TaWMo2S8 (P-6m2), neutral S_Mo, calculated in a cell of 36 atoms | PBE+D3(BJ) | density of states within about 0.4 eV of the Fermi level 0.283 states/eV per atom
(11-20) ordered Mg0.5Zn0.5O surface (P3m1), film thickness 4.9 Å | rigid-ion Morse (force field) | surface energy 1.27 J/m²
(110) LaPtGe surface (I41md), film thickness 7.6 Å | PBEsol | work function 3.61 eV
ordered Sc0.25In0.75N (Pm-3m) | r²SCAN | volume 12.4 Å³ per atom
Y2In (P63/mmc) | PBE (remark: doubtful: it includes the strain energy of another functional's geometry) | formation energy -0.39 eV per atom
In3AlN4 (Cm), Si substituting for N (site 3 of 4), 1 in 16 | PBEsol (remark: doubtful) | net spin moment of the cell 0.092 μB | largest spin moment on one atom 0.017 μB
Li2MgMn3O8 (R-3m) | r2SCAN+rVV10 | largest spin moment on one atom 2.572 μB; vs experiment: Li2MgMn3O8 (cation-ordered cubic spinel, P4332): ordered moment = 3 μB (powder, for Mn, 1.8 K, SQUID magnetisation isotherm up to 7 T)
(10-10) CoNi2Si6 surface (P-3m1), film thickness 9.9 Å | PET-OMat-S (machine-learned potential) | surface energy 1.47 J/m²
Ti2Co3GeSi3 (Amm2) | PBE | volume 13.2 Å³ per atom
ordered Si0.875Ge0.125 (P-43m) | PBE | highest zone-centre vibration of the computed cell 491.4 cm⁻¹ | energy of mixing from Ge and Si in the Fd-3m structure 9.428 meV/atom
(11-20) Al3As2Sb surface (P3m1), film thickness 6.2 Å | PBEsol | ionization energy 5.15 eV
(110) FeCo2Ni surface (P4/mmm), film thickness 6.9 Å | PBEsol | density of states within about 0.2 eV of the Fermi level 1.184 states/eV per atom | spin polarisation near the Fermi level -73.70 % | largest spin moment on one atom 2.896 μB
TiAs (P63/mmc), Si substituting for As (site 1 of 2), 1 in 16 | PBE | density of states within about 0.4 eV of the Fermi level 0.537 states/eV per atom
Li2AuSn (F-43m) | PBEsol | formation energy -0.56 eV per atom
HfTaNbC3 (Imm2), neutral v_C (site 3 of 3), vs. pure elements, 30 atoms/cell | PBEsol | formation energy 0.66 eV
CaSc2CO2 (I4/mmm) | SevenNet-0 (machine-learned potential) | volume 15.3 Å³ per atom
Ge3C (P3m1), (11-20) surface, 7.1 Å film | PBE+D3(BJ) | ionization energy 4.35 eV
VMoC (I-4m2) | PET-OMAD-S (machine-learned potential) | volume 11.6 Å³ per atom
Ca4Li5Al3 (P2/m) | SevenNet-0 (machine-learned potential) | formation energy -0.15 eV per atom
hcp Li, Cd_Li, site fraction 1/48 | BLYP | substitution energy -1.04 eV
ordered Sn0.125Ge0.25Si0.625 (Amm2) | GFN1-xTB (tight binding) | volume 23.5 Å³ per atom
HfZr2TaS8 (P2), two-dimensional crystal, thickness of 2 layers | r2SCAN+D3(BJ) | density of states within about 0.2 eV of the Fermi level 0.331 states/eV per atom
CsBrF4 (Immm), neutral F vacancy (site 1 of 3), 24-atom cell | PBEsol | computed widest gap near the Fermi level 1.822 eV | computed gap between filled and empty levels 0.951 eV
(101) Zr2Si surface (I4/mcm), film thickness 8.2 Å | RPBE (remark: doubtful: it includes the strain energy of another functional's geometry) | surface energy 1.94 J/m²
Au3Cu (Pm-3m), (111) surface, 6.9 Å film | PET-MAD-S 1.6 (machine-learned potential) | surface energy 0.97 J/m²
Mg2SnSiO6 (R3) | MACE-MPA-0 (machine-learned potential) | shear modulus (Hill average) 84.70 GPa | Young's modulus (Hill average) 214.9 GPa | highest zone-centre vibration of the computed cell 679.3 cm⁻¹ | energy of mixing from MgSiO3 and MgSnO3 in the R-3 structure 44.34 meV/atom | Poisson's ratio (Hill average) 0.269 | longitudinal speed of sound in a polycrystal 7.567 km/s
(010) Fe5Ni surface (Cmmm), film thickness 3.9 Å | PBEsol | work function 4.98 eV
Sn3S2Se4 (R3), two-dimensional crystal, 1 layer thick | PBE | hole mass (harmonic mean over directions) 0.756 m_e
ordered Ge0.375Si0.625 (P1), Al_Ge (site 1 of 3), site fraction 1/12 | PET-OMAD-S (machine-learned potential) | substitution energy 0.46 eV
(11-20) GaAl2P2As surface (P3m1), film thickness 7.8 Å | PBEsol | ionization energy 5.49 eV
ReSi (P213), (001) surface, 9.5 Å film | r2SCAN+rVV10 (remark: doubtful: it includes the strain energy of another functional's geometry) | surface energy 2.84 J/m²
(100) ZrPtGe2 surface (Pmn21), film thickness 6.2 Å | PW91 | work function 4.23 eV